First-principles data

Task: estimate the SOGGA result for FeCo4Pd3 (space group No. 139).
Answer: calculated bandgap 0.00 eV

Task: estimate the DFT (r2SCAN) result for Pd4TeS (space group No. 187) ((1,1) superlattice).
Answer: ΔH_f -0.17 eV atom⁻¹

Q: What does SG4 give for Pd2AlCu (space group No. 51) ((4,4) superlattice)?
A: The ΔH_f is -0.55 eV atom⁻¹.

Task: estimate the PET-OMat-S (machine-learned potential) result for Ir2Co2SiGe (space group No. 99) ((1,1) superlattice).
Answer: θ_D from elastic constants 307.5 K

Task: estimate the DFT (r2SCAN) result for T-YTaO4.
Answer: volumetric mass density 7.472 g/cm^3, nearest-neighbor distance averaged over all atoms 1.959 Å, a-axis length 5.203 Å, c lattice constant 10.96 Å and mean bond length at the Ta site for 4-fold coordination 1.883 Å
In the lab, YTaO4 (phase not stated) shows a density of 7.5 g/cm³ (Nb-activated phosphor).

Task: estimate the DFT (r2SCAN) result for Co6Al5Ge (space group Cmmm) (remark: doubtful: it includes the strain energy of another functional's geometry).
Answer: ΔH_f -0.49 eV atom⁻¹

Task: estimate the PET-OMat-S (machine-learned potential) result for FeRuSi4 (space group No. 123) ((1,1) superlattice).
Answer: Hill shear modulus 94.73 GPa, polycrystalline Young's modulus (Hill) 239.1 GPa, elastic stiffness constant C11 275.5 GPa, elastic stiffness constant C12 94.56 GPa, elastic stiffness constant C13 93.37 GPa and elastic stiffness constant C33 417.8 GPa

Task: estimate the DFT (PBEsol) result for NaCdInS3 (space group No. 8).
Answer: ΔH_f -0.75 eV atom⁻¹

Task: estimate the SevenNet-l3i5 (machine-learned potential) result for PbFCl-type LaSF.
Answer: ΔH_f -3.14 eV atom⁻¹

Task: estimate the MS-PBEl result for SiGeSe2S2 (space group P1) (1 + 1 superlattice).
Answer: reciprocal of the direction-averaged inverse hole effective mass 0.646 mₑ

Task: estimate the HSE06+D3(BJ) result for a sheet of NiTe (two layers, turned 180°, Te over a deeper Te).
Answer: E_vac − E_F 4.96 eV

Q: What does DFT (PBEsol) give for body-centered cubic Mo?
A: The ν_VRH is 0.300, the polycrystalline P-wave velocity is 6.593 km/s, the transverse sound velocity v_t of the polycrystalline aggregate is 3.522 km/s and the θ_D from elastic constants is 471.5 K.
When it is measured, the Poisson's ratio is 0.307, the longitudinal speed of sound is 6.25 km/s (polycrystal, 295 K), the transverse speed of sound is 3350 m/s (298 K) and the Debye temperature is 450 K (low-temperature value).

Q: What does DFT (PBEsol) give for TaAg (space group No. 67)?
A: The ΔH_f is 0.11 eV atom⁻¹.

Q: What does DFT (PBEsol) give for TiNbPt2Si2 (space group No. 26) ((1,1) superlattice)?
A: The ΔH_f is -0.98 eV atom⁻¹.

Q: What does DFT (LDA) give for WBO4 (space group I-4)?
A: The calculated bandgap is 0.00 eV.

Task: estimate the rVV10 result for a two-dimensional crystal of Ni3GeTe2 (bilayer, one layer rotated by 180°, Te directly above Ge).
Answer: E_vac − E_F 4.44 eV